Compound	Symmetry	System	Functional	Remark	Result	observed
Cd2Hg2SeTe3	R3m	-	B3LYP	-	calculated E_g^dir 0.439 eV	-
Ga1 Mn3	P2₁/m	-	PBE	doubtful: the run may have ended in a false, metastable or unconverged electronic or spin state	net magnetization 0.00 μ_B/atom	Ga1 Mn3 (D022, I4/mmm): saturation moment per atom 0.26 μB
As1 Cl1 Mg2	P3m1	biaxial ε_∥ = -2.4%, (0001) plane	MACE-MPA-0+D3(BJ) (machine-learned potential)	-	E(ε) − E(0) 9.030 meV/atom; ⟨σ_∥⟩ (tension positive) -2.735 GPa	-
Nb1 O8 Ta2 Ti1	Imm2	-	r2SCAN	-	net magnetization 0.16 μ_B/atom	-
Chevrel-phase LiMo₆Se₈	R3̄	biaxial ε_∥ = -1.5%, (0001) plane	PET-MAD-S 1.6 (machine-learned potential)	-	E(ε) − E(0) 1.595 meV/atom; ⟨σ_∥⟩ (tension positive) -0.846 GPa	-
Hf1 Mo1 Te8 Zr2	-	2D sheet	AM05	-	enthalpy of formation -0.60 eV/atom	-
Ag1 Co1 Cu1	Imm2	-	PET-OMat-S (machine-learned potential)	-	bulk modulus K 124 GPa	-
Ba2LaNbO6	C2/m	-2% biaxial strain in the (100) plane	PBEsol	doubtful	directionally averaged hole effective mass (harmonic mean) 1.775 m0	-
ordered Al₀.₂₅Ga₀.₇₅P	P4̄3m	biaxial ε_∥ = -3%, (001) plane	GFN1-xTB (tight binding)	-	volume per atom 21.5 Å^3/atom	-
Ag1 Mo1	Cmmm	uniaxially strained by +1% along [001]	PBEsol	-	average DOS within approximately ±0.2 eV of the Fermi level 0.681 states/eV per atom; Fermi velocity averaged over the Fermi surface 5.609 10⁵ m/s; E(ε) − E(0) 0.553 meV/atom; stress along the uniaxial loading direction (positive for tension) 1.381 GPa	-
H1 Se1 Y1	P6̄m2	+1.5% (0001) biaxial strain, out-of-plane dimension fixed	PBE	-	directionally averaged hole effective mass (harmonic mean) 0.215 m0; E(ε) − E(0) 4.742 meV/atom; ⟨σ_∥⟩ (tension positive) 3.015 GPa	-
CdHgZn2S4	P3m1	-	PBEsol	-	directionally averaged hole effective mass (harmonic mean) 0.306 m0	-
Ga3 In1 Se2 Te2	P3m1	-	PBE+D3(BJ)	-	unit cell dimension a 3.997 angstrom; lattice parameter c 16.41 angstrom; mass density 5.391 g/cc; average nearest-neighbor distance 2.583 angstrom; shortest Ga nearest-neighbour distance 2.458 angstrom; maximum distance from Ga to its first-shell neighbors 2.657 angstrom	-
Co3 Pt1 Si4	R3	-	GFN1-xTB (tight binding)	without LO-TO splitting	highest Γ-point phonon frequency 391 1/cm	-
Ag1 F3 In2	P3̄m1	-	PBEsol	-	enthalpy of formation -1.29 eV/atom	-
Ga2PAs	Pmn21	-	GFN1-xTB (tight binding)	-	volume per atom 23.2 Å^3/atom	-
orthorhombic MgGeN2	Pna21	-	PBEsol	-	unit cell dimension a 5.499 angstrom; unit cell dimension b 6.620 angstrom; lattice parameter c 5.174 angstrom; mass density 4.407 g/cc; average nearest-neighbor distance 1.913 angstrom	a = 5.494, b = 6.611, c = 5.166 Å (wurtzite-derived orthorhombic, powder, on the paper's own axes), density 4.41 g/cm³ (X-ray density, X-ray powder diffraction)
chalcopyrite-type zinc tin diphosphide	-	-	HSEsol	-	calculated band gap 1.63 eV	band gap 1.45 eV (chalcopyrite, 300 K, direct, undoped)
Fe1 Pd3	P4/mmm	-	PBEsol	not the ground state	mass density 11.21 g/cc; average nearest-neighbor distance 2.632 angstrom; unit cell dimension a 2.708 angstrom; lattice parameter c 7.582 angstrom; avg. NN distance at the Pd site (12 neighbors) 2.719 angstrom	-
SrMg3	P63/mmc	+1.5% biaxial strain in the (0001) plane	r2SCAN	-	average DOS within approximately ±0.2 eV of the Fermi level 0.637 states/eV per atom; ⟨σ_∥⟩ (tension positive) 0.597 GPa	-
C5 Ge3 Pb4 Sn4	P3m1	-	r2SCAN	-	average DOS within approximately ±0.4 eV of the Fermi level 0.286 states/eV per atom	-
MgGeAs2	Pna21	-	PET-OMat-S (machine-learned potential)	-	enthalpy of formation -0.26 eV/atom	-
matlockite (PbFCl)	-	under 1 GPa	PBEsol	doubtful	directionally averaged hole effective mass (harmonic mean) 0.918 m0	-
Pt1 Si1 V1	F4̄3m	under 16 GPa	LDA	-	volume per atom 14.6 Å^3/atom	-